## rhombohedral RuTiO₃ in R3c
PBE+U results
V/N: 10.6 A^3/atom

## monoclinic W₃GeSi₅ in Cm, +1.5% axial strain in the [010] direction
DFT (PBEsol) results
V/N: 13.8 A^3/atom

## trigonal BiAuSeTe in P3m1, at 2 GPa
MACE-MPA-0 (machine-learned potential) results
V/N: 30.6 A^3/atom

## Nowotny–Juza ZnLiP, +2.25% axial strain in the [110] direction
DFT (PBEsol) results
V/N: 15.4 A^3/atom
experiment: unstrained ZnLiP (F-43m): volume 16.08 Å³/atom (diffraction)

## monoclinic ordered Sb₂Te₁.₅Se₁.₅ in Cm, -1.5% (001) biaxial strain
DFT (LDA) results
V/N: 27.8 A^3/atom

## cubic HfPbO₃, at 12 GPa
PET-OMAD-S (machine-learned potential) results
V/N: 13.1 A^3/atom
experiment: HfPbO3 (Pbam) at ambient pressure: volume 14.12 Å³/atom (diffraction)

## monoclinic Ga₂Hg₃Pt₃ in Pm
DFT (PBE) results
V/N: 21.0 A^3/atom

## hexagonal WO₂ in P6₃/mmc
PBE+D3(BJ) results
V/N: 11.6 A^3/atom
experiment: WO2 (P21/c): volume 11.09 Å³/atom (diffraction)

## orthorhombic ZrSiO₄ in Cmmm
DFT (PBEsol) results
V/N: 10.3 A^3/atom
experiment: ZrSiO4 (I41/amd): volume 10.86 Å³/atom (diffraction)

## CuZn2O3 in P63mc
DFT (PBE) results
V/N: 12.2 A^3/atom

## Sb in Pm-3m, at 1 GPa
PBE+D3(BJ) results
V/N: 28.0 A^3/atom
experiment: Sb (Pm-3m) at ambient pressure: volume 31.55 Å³/atom (diffraction)

## tetragonal PdIr₂ in I4/mmm, -2% axial strain in the [001] direction
DFT (PBE) results
V/N: 14.7 A^3/atom

## Na4BaCS in P-6m2
SevenNet-l3i5 (machine-learned potential) results
V/N: 25.5 A^3/atom

## AgAlNF in P3m1
PBE+D3(BJ) results
V/N: 15.6 A^3/atom

## orthorhombic SnTiBa₂O₆ in Pmm2
rigid-ion Morse (force field) results
remark: doubtful
V/N: 13.4 A^3/atom

## rhombohedral Al₂InSc₂N₅ in R-3m, -1.2% (11-20) biaxial strain
DFT (PBE) results
V/N: 10.4 A^3/atom

## cubic MoHf in Pm-3m
PET-OMat-S (machine-learned potential) results
V/N: 18.3 A^3/atom

## orthorhombic FeMn₃Cr₂ in Amm2
DFT (PBE) results
V/N: 11.2 A^3/atom

## tetragonal InSc₂BiN₄ in P4/mmm, -2% (001) biaxial strain
DFT (PBEsol) results
V/N: 12.6 A^3/atom

## monoclinic PdPtTe₄ in C2/m, -1.6% (001) biaxial strain
DFT (PBEsol) results
V/N: 23.7 A^3/atom

## Cd3ZnSeTe3 in R3m
Stillinger-Weber (force field) results
V/N: 30.9 A^3/atom

## SnC in P63mc, +3% biaxial strain in the (0001) plane
SevenNet-0 (machine-learned potential) results
V/N: 17.1 A^3/atom

## rhombohedral AlInAsSb in R3m
DFT (PBEsol) results
V/N: 28.7 A^3/atom

## cubic GeTe
DFT (PBE) results
V/N: 27.6 A^3/atom
experiment: volume 27.16 Å³/atom (diffraction)

## monoclinic BiMgSbSe₄ in C2/m
MACE-MPA-0+D3(BJ) (machine-learned potential) results
V/N: 26.1 A^3/atom

## orthorhombic HgCdPCl in Pmm2, -1.2% (010) biaxial strain
PBE+D3(BJ) results
V/N: 27.6 A^3/atom

## cubic NiTl₂NaF₆ in Fm-3m
PBE+U results
V/N: 14.9 A^3/atom

## tetragonal Ni₂Pt₃Fe₅ in P4/mmm, at 10 GPa
MACE-MPA-0 (machine-learned potential) results
V/N: 12.6 A^3/atom

## A15 Nb₃Si, at 4 GPa
DFT (PBE) results
V/N: 16.3 A^3/atom
experiment: Nb3Si (Pm-3m) at ambient pressure: volume 18.79 Å³/atom (diffraction)

## IrCu in R-3m, started as C2/m
RPBE results
V/N: 13.7 A^3/atom

## orthorhombic SnIn₃ in Cmmm, -1.5% (010) biaxial strain
DFT (PBE) results
V/N: 27.2 A^3/atom

## hexagonal SiO₂ in P6₂22, +1.2% (10-10) biaxial strain
non-SCC DFTB (tight binding) results
V/N: 13.2 A^3/atom
experiment: unstrained SiO2 (P6222): volume 13.23 Å³/atom (diffraction)